First-principles data

Task: estimate the DFT (PBEsol) result for rhombohedral TiBaO$_{3}$ (uniaxial [0001] strain of +2%).
Answer: calculated direct gap E$_{g}$,dir 3.222 eV
Experiment gives unstrained TiBaO3 (tetragonal, P4mm) a smallest direct gap of 3.05 eV (single crystal, 298 K, from k^2 extrapolation, optical absorption edge).

Task: estimate the SevenNet-l3i5 (machine-learned potential) result for ZnCd$_{2}$MgO$_{4}$ in P3m1.
Answer: Voigt–Reuss–Hill shear modulus 26.51 GPa, Young's modulus (Voigt–Reuss–Hill average) 73.30 GPa, elastic stiffness coefficient c$_{11}$ 134.7 GPa, elastic stiffness coefficient c$_{12}$ 79.63 GPa, elastic stiffness coefficient c$_{13}$ 84.98 GPa and elastic stiffness coefficient c$_{33}$ 177.0 GPa

Task: estimate the DFT (PBE) result for double perovskite WMgSr$_{2}$O$_{6}$ in I4/m (ε$_{biax}$ = -2.4% in the (001) plane).
Answer: ε$_{s}$ 20.5

Task: estimate the DFT (r2SCAN) result for Mo$_{3}$TaC$_{4}$ in Pm-3m.
Answer: frequency of the lowest Γ-point optical mode (negative values denote imaginary frequencies) -86.08 cm-1

Task: estimate the DFT (LDA) result for Ge$_{4}$N$_{4}$OS in Cm (ε$_{biax}$ = -1% in the (001) plane).
Answer: longest N–X distance (X = first-shell neighbor) 1.854 Å and strain along the (001) plane normal 0.242 %

Task: estimate the DFT (PBEsol) result for chalcopyrite MgSiN2 in I-42d (-0.5% uniaxial strain along [001]).
Answer: harmonic mean of the directional hole effective masses 1.413 m₀, energy relative to the unstrained structure 0.064 meV atom⁻¹ and applied uniaxial stress (σ > 0 for tension) -0.378 GPa

Task: estimate the PBEsol+D3(BJ) result for Be$_{3}$HgS$_{2}$Se$_{2}$ in Pmm2 (ε$_{biax}$ = +2% in the (010) plane).
Answer: harmonic mean of the directional hole effective masses 0.632 m₀

Task: estimate the DFT (PBE) result for A15 GaV$_{3}$.
Answer: crystal density 6.691 g cm⁻³, mean nearest-neighbor separation 2.470 Å, lattice parameter a 4.798 Å and minimum Ga–neighbor distance d$_{min}$ 2.682 Å
As measured, GaV3 (Pm-3n) has a density of 6.6 g/cm³ (A15 (Cr3Si type)) and a = 4.826 Å.

Q: What does DFT (PBE) give for OsPAs in Pmn2$_{1}$?
A: The lattice parameter a is 2.996 Å, the lattice parameter b is 5.310 Å, the lattice parameter c is 6.089 Å, the crystal density is 10.15 g cm⁻³ and the mean nearest-neighbor separation is 2.362 Å.

Q: What does DFT (PBEsol) give for rutile NbO2 in P42/mnm?
A: The crystal density is 5.968 g cm⁻³, the mean nearest-neighbor separation is 2.008 Å, the lattice parameter a is 4.910 Å, the lattice parameter c is 2.884 Å and the average Nb-site bond length (6 nearest neighbors) is 2.039 Å.
In experiments on NbO2 (P42/mnm), the density is 5.9 g/cm³ (rutile type) and a = 4.84 Å (rutile).

Task: estimate the DFT (PBEsol) result for cubic perovskite NbSrO$_{3}$ (ε$_{biax}$ = +2.4% in the (001) plane).
Answer: direction-averaged in-plane stress σ$_{ip}$ (positive for tension) 8.422 GPa

Task: estimate the PET-OMat-S (machine-learned potential) result for NbZrN$_{2}$ in P-6m2 (under uniaxial strain of +4.5% in the [11-20] direction, other dimensions fixed).
Answer: frequency of the lowest Γ-point optical mode (negative values denote imaginary frequencies) 130.7 cm-1

Q: What does DFT (PBEsol) give for NiFe$_{3}$B$_{2}$ in Cmcm (ε$_{biax}$ = -2% in the (001) plane)?
A: The electronic DOS in a window of about ±0.4 eV centered on the Fermi energy is 0.851 states/eV per atom, the spin polarization near the Fermi level is -19.63 %, the maximum spin magnetic moment on a single atom is 1.726 μ_B, the energy relative to the unstrained structure is 11.48 meV atom⁻¹ and the direction-averaged in-plane stress σ$_{ip}$ (positive for tension) is -10.49 GPa.

Q: What does MACE-MPA-0 (machine-learned potential) give for Ta$_{8}$C$_{5}$ in R-3m?
A: The bulk modulus B$_{0}$ is 275 GPa.

Task: estimate the DFT (PBEsol) result for CrLaKO$_{3}$ in C2 (ε$_{biax}$ = +2.4% in the (001) plane).
Answer: mean atomic volume 15.0 Å^3/atom

Task: estimate the PET-OMat-S (machine-learned potential) result for Ga$_{5}$NAs$_{4}$ in R3m.
Answer: Voigt–Reuss–Hill shear modulus 31.50 GPa, Young's modulus (Voigt–Reuss–Hill average) 81.47 GPa, elastic stiffness coefficient c$_{11}$ 102.6 GPa, elastic stiffness coefficient c$_{12}$ 56.65 GPa, elastic stiffness coefficient c$_{13}$ 31.58 GPa and elastic stiffness coefficient c$_{33}$ 147.4 GPa

Task: estimate the DFT (PBEsol) result for antiperovskite SnCa$_{3}$O (under +2.25% shear between [001] and [110]) (remark: without LO-TO splitting).
Answer: highest optical phonon frequency at Γ 300 cm-1

Task: estimate the HSE06@PBE result for Li$_{2}$GeS$_{3}$ in Cc (under +2.25% shear between [001] and [010]).
Answer: calculated direct gap E$_{g}$,dir 3.406 eV

Task: estimate the DFT (PBEsol) result for SnSi$_{2}$Ge$_{3}$ in P3m1 (external pressure of 1 GPa).
Answer: calculated band-gap energy 0.00 eV

Task: estimate the DFT (r2SCAN) result for Al$_{2}$CuNi in P4/mmm.
Answer: calculated band-gap energy 0.00 eV

Q: What does DFT (PBEsol) give for AgTaO3 in R-3c (+0.75% uniaxial strain along [0001])?
A: The mean atomic volume is 12.0 Å^3/atom.
As measured, unstrained AgTaO3 (R3c) has a volume of 12.10 Å³/atom (diffraction).

Q: What does AM05 give for HfSiO$_{4}$ in Cmmm?
A: The calculated band-gap energy is 1.70 eV.
In experiments on HfSiO4 (amorphous), the band gap is 6.0 eV.

Q: What does r2SCAN+rVV10 give for VSnSe4 in P-3m1?
A: The formation energy per atom is -0.58 eV per atom.

Q: What does DFT (r2SCAN) give for TlCl in Pm-3m?
A: The mean atomic volume is 28.2 Å^3/atom.
When TlCl (Pm-3m) is measured, the volume is 29.68 Å³/atom (diffraction).